Calculated properties

r2SCAN meta-GGA predicts that BrFrI2Rb2 in #8 has a lattice constant a of 27.39 Å, a lattice constant b of 5.229 Å, a lattice constant c of 9.063 Å, a density of 3.946 g/cm³, a mean distance to the nearest neighbour of 3.632 Å and a β of the conventional cell of 109.3 °. AM05 gives As2Mg2Zn in #156 ((0001) plane strained biaxially by -2.25%, remaining dimensions unchanged) a calculated smallest direct gap of 0.860 eV. GGA-PBEsol gives Ag3F7Ti in #8 (in the Ag3HfF7 lattice) (remark: without LO-TO splitting) a highest zone-center phonon frequency of 538 cm⁻¹. GGA-PBEsol predicts that In2NTi2 in #166 (remark: without LO-TO splitting) has a highest zone-center phonon frequency of 591 cm⁻¹. r2SCAN meta-GGA predicts that CuGeSb in #198 has a density of 7.290 g/cm³, a mean distance to the nearest neighbour of 2.536 Å, a lattice constant a of 6.171 Å and a mean distance from the Cu site to its 6 nearest neighbours of 2.557 Å. MACE-MPA-0 (machine-learned potential) gives H6PdSr in #166 a volume of 10.4 Å³ per atom. OFR2 gives TaAgAl2 in P4/mmm a volume of 16.1 Å³ per atom. GGA-PBEsol gives NbTi5C3N3 in P4mm a resistivity at 300 K of 21.3 μΩ cm. r²SCAN+rVV10 gives PbSnTe2 in R3m (+2.4% uniaxial strain along [1-100]) a volume of 34.4 Å³ per atom. r2SCAN meta-GGA gives zinc-blende gallium arsenide in #216 (sheared by +6.75% between the [001] and [110] axes) a lowest optical phonon at the zone centre (negative if imaginary) of 253.5 cm⁻¹. GGA-PBEsol gives Cu2FeGa4 in #139 a volume of 13.7 Å³ per atom. HSE06 hybrid DFT gives AgAuCl6 in #148 (biaxial ε∥ = -1.5%, (0001) plane) a lattice constant a of 6.293 Å, a lattice constant c of 17.42 Å, a density of 4.316 g/cm³, a mean distance to the nearest neighbour of 2.385 Å, a shortest distance from Ag to its first shell of neighbours of 2.725 Å and a longest distance from Ag to its first shell of neighbours of 2.725 Å. GGA-PBEsol predicts that L12 MnNi3 in Pm-3m (-2% uniaxial strain along [110]) has a volume of 10.7 Å³ per atom. Experiment gives unstrained MnNi3 (Pm-3m) a volume of 11.60 Å³/atom (diffraction). HSE06 hybrid DFT gives CuMgSi in #129 a calculated band gap of 0.00 eV. r2SCAN meta-GGA predicts that Hf3O8Sr2 in #12 has a calculated band gap of 4.85 eV. GGA-PBEsol predicts that CaS2 in I4/mcm has a volume of 20.1 Å³ per atom.